Simulation summary

In the lab, TlGaSe2 (I4/mcm) shows a volume of 26.01 Å³/atom (diffraction). At the BLYP level, TlGaSe2 (thallium gallium diselenide) in I4/mcm shows a volume of 30.7 Å³/atom.
At the r²SCAN+D3(BJ)-ATM level, a neutral missing oxygen atom (site 3 of 3) in Al4 O7 V1 in Cmcm (24 atoms per supercell) shows a net spin moment of the cell of 6 μB and a largest spin moment on one atom of 2.433 μB.
According to HSE06, a Cr2 V3(001) slab in I4/mmm (7.3 Å slab) has a density of states within about 0.2 eV of the Fermi level of 0.721 states/eV per atom.
According to HSE06, a neutral Pd vacancy (site 3 of 3) in Pd5CuSn2 in Pbam (32-atom cell) has a density of states within about 0.4 eV of the Fermi level of 0.305 states/eV per atom.
According to PBEsol, K1 Pb2 Rb1 Sb2 in Cm (remark: doubtful: the gap is so narrow that the bands may be inverted) has a hole mass (harmonic mean over directions) of 0.296 m_e.
According to PBEsol, LaCu2Zn4 in I4/mmm has a bulk modulus of 96 GPa.
At the HSE06 level, Ca2 Eu1 Sn4 in Immm shows a net magnetic moment of 1.02 μB/atom.
According to HSE06, TiSnS2Se2 in Cm (remark: doubtful: the average over energy may be far from the value at the Fermi level itself, and can even change the other way) has a density of states within about 0.4 eV of the Fermi level of 0.067 states/eV per atom.
At the r2SCAN level, a neutral missing lanthanum atom in La2 Mg1 Pd2 in P4/mbm (30-atom simulation cell, with respect to the elemental phases) shows a formation energy of 3.18 eV.
According to PBEsol, a gallium-for-germanium substitution (site 2 of 4) in Ge2 Se2 Sn1 Te1 in P3m1 (substitution level 1/12) (remark: doubtful: it relaxed to a cell whose proportions differ from the given one's by over 8%) has a substitution energy of -0.04 eV.
At the r2SCAN level, Al2 As1 Ga2 P1 Sb2 in Pmm2 shows a hole mass (harmonic mean over directions) of 0.168 m_e, a shear modulus (Hill average) of 40.15 GPa, a Young's modulus (Hill average) of 100.1 GPa, an energy of mixing from Ga2Al2PAs3 and Ga2Al2PSb3 in the Pmm2 structure of 29.66 meV/atom, a Poisson's ratio (Hill average) of 0.246 and a Vickers hardness (empirical estimate) of 6.062 GPa.
According to LDA, InAl3As4 in Pmm2 has a volume of 23.5 Å³/atom.
At the r2SCAN level, Ga4 La1 Ni1 Ru2 in R-3m shows a formation energy of -0.46 eV/atom.
According to r2SCAN, the (001) surface of YAsTe in Pnma (8.0 Å film) has a surface energy of 0.76 J/m2.
At the r2SCAN level, Al2SeS2 in Cc shows a hole mass (harmonic mean over directions) of 1.188 m_e and an energy of mixing from Al2S3 and Al2Se3 in the Imm2 structure of 5.360 meV/atom.
According to r²SCAN+D3(BJ), a Cd3 Hg2 S4 Se1(100) slab in I-4m2 (6.3 Å slab) (remark: doubtful: it includes the strain energy of another functional's geometry) has a surface energy of 0.50 J/m2.
According to PBEsol, Ni1 Pt2 Rh21 in Immm has a net magnetic moment of 0.04 μB/atom.
According to PBEsol, a (100) film of CrCo5 (about 7 Å thick ({110} on the underlying cubic axes), with Rh for the outermost Co) (remark: doubtful) has a work function of 4.73 eV.
At the PBEsol level, SnGeSi2O8 in Pm shows a static dielectric constant of 12.5.
According to r²SCAN+SOC, a Ba2 S6 Th1(100) slab in P42/nmc (8.2 Å slab) (remark: doubtful: it includes the strain energy of another functional's geometry) has a surface energy of 0.53 J/m2.
According to PBEsol, Br6 Cs2 I3 Rb1 in C2/m has an energy of mixing from CsIBr2 and RbIBr2 in the R-3m structure of 0.242 meV/atom.
At the HISS+SOC level, a Ge3 Se3 Sn1 Te1(11-20) slab in R3m (10.1 Å slab) shows a calculated smallest direct gap of 1.416 eV.
At the LDA level, the (111) face of MoO2 (molybdenum dioxide) in Fm-3m (8.5 Å slab) (remark: doubtful: it includes the strain energy of another functional's geometry) shows a surface energy of 1.55 J/m2.
According to r2SCAN, a neutral missing manganese atom in K3 Mn2 O8 in R-3m (26 atoms per supercell) has a mean outward shift of the defect site's first shell of neighbours of -0.331 Å and a largest shift of a host atom of 0.442 Å.